{"compound": "Co2Pd", "space_group": "P-3m1, #164", "system": "+0.75% uniaxial strain along [0001]", "method": "PBE", "mean transverse strain [%]": -0.174}
{"compound": "Se", "space_group": "Pm-3m, #221", "system": "+3.6% biaxial strain in the (001) plane", "method": "PBEsol", "density of states within about 0.2 eV of the Fermi level [states/eV per atom]": 0.538, "mean in-plane stress, positive in tension [GPa]": 5.045}
{"compound": "TaPtS4", "space_group": "P2/m, #10", "system": "at 0.5 GPa", "method": "LDA", "volume [Å³/atom]": 18.2}
{"compound": "LaCu2", "space_group": "P6/mmm", "measured": "volume 20.76 Å³/atom (diffraction)", "method": "r2SCAN", "volume [Å³/atom]": 20.6}
{"compound": "ZrTiO4", "space_group": "P-4m2", "system": "at 20 GPa", "method": "PBEsol", "remark": "doubtful", "mean electron effective mass [m_e]": 0.88}
{"compound": "hexagonal close-packed Ti", "system": "-2.4% biaxial strain in the (0001) plane, other dimensions held", "method": "PBE", "lowest optical phonon at the zone centre (negative if imaginary) [cm⁻¹]": 127.0}
{"compound": "Si5GeN8", "space_group": "Pm", "system": "+1.5% biaxial strain in the (001) plane", "method": "HSE06@PBE", "calculated smallest direct gap [eV]": 5.463}
{"compound": "Sc5NiSb9", "space_group": "P4/n, #85", "method": "PBE", "net magnetic moment [μB/atom]": 0.00}
{"compound": "Ba2CaTi3O9", "space_group": "P-3m1, #164", "system": "on the lattice of Ba2SrTi3O9", "method": "HSE06", "calculated band gap [eV]": 3.23}
{"compound": "GaN", "measured": "volume 11.52 Å³/atom (diffraction)", "method": "PET-OMAD-S (machine-learned potential)", "volume [Å³/atom]": 11.4}
{"compound": "MnFe2Pt4Ni5", "space_group": "Pmm2", "system": "-1% biaxial strain in the (100) plane", "method": "LDA", "lattice constant a [Å]": 3.665, "lattice constant b [Å]": 3.604, "lattice constant c [Å]": 10.87, "density [g/cm³]": 14.34, "mean distance to the nearest neighbour [Å]": 2.526, "shortest distance from Fe to its first shell of neighbours [Å]": 2.518}
{"compound": "PbBr2", "space_group": "P4_2/mnm, #136", "measured": "PbBr2 (Pnma): volume 30.32 Å³/atom (diffraction)", "method": "PET-OMAD-S (machine-learned potential)", "volume [Å³/atom]": 37.5}
{"compound": "hexagonal diamond Si", "measured": "Si (phase not stated): smallest direct gap 3.4 eV (4 K)", "method": "GW (G0W0@PBE)", "calculated smallest direct gap [eV]": 1.642}
{"compound": "KLaPt2Sb2", "space_group": "Pmm2, #25", "system": "-1% biaxial strain in the (001) plane", "method": "PET-OMat-S (machine-learned potential)", "energy relative to the unstrained cell [meV/atom]": 0.811, "mean in-plane stress, positive in tension [GPa]": -0.488}
{"compound": "Ag7In3", "space_group": "C2, #5", "method": "PET-OMat-S (machine-learned potential)", "volume [Å³/atom]": 19.4}
{"compound": "NiPS3", "space_group": "C2/m, #12", "system": "-0.5% biaxial strain in the (001) plane", "method": "PBE+D3(BJ)", "net magnetic moment [μB/atom]": 0.00}